DFT results

rutile-type MnF2 by r2SCAN meta-GGA -> maximum atomic magnetic moment μ_max 4.22 μ_B, saturation magnetization 0.00 T, energy advantage of parallel spin alignment over the best alternative arrangement -32 meV per magnetic atom; vs measured: ordered moment = 5.04 μB (rutile, single crystal, for Mn, high-energy nonresonant magnetic x-ray diffraction)
La3Cu4ThO12 [#204] by r2SCAN meta-GGA -> net magnetic moment μ 0.00 Bohr magnetons per atom
U4BeSi3 [Pm] by r2SCAN meta-GGA -> formation energy from the elements -0.27 eV atom⁻¹
Co3TaMo4N8 [P63/mmc] by r2SCAN meta-GGA -> maximum atomic magnetic moment μ_max 1.86 μ_B, saturation magnetization 0.00 T, energy advantage of parallel spin alignment over the best alternative arrangement -46.8 meV per magnetic atom
InAlP2 [#1] by r2SCANh -> net magnetic moment μ 0.00 Bohr magnetons per atom
ThTiGeO6 [Cm] by GGA-PBEsol -> formation energy from the elements -2.91 eV atom⁻¹
Mg3Zn3As4 [P3m1] by r2SCAN+rVV10 -> net magnetic moment μ 0.00 Bohr magnetons per atom
(P3N3Cl6)(Cl2) [P1] by r2SCAN+D4 -> D_calc 1.99 g/cm^3, formation energy ΔE_cp relative to the most competing phases 87 meV atom⁻¹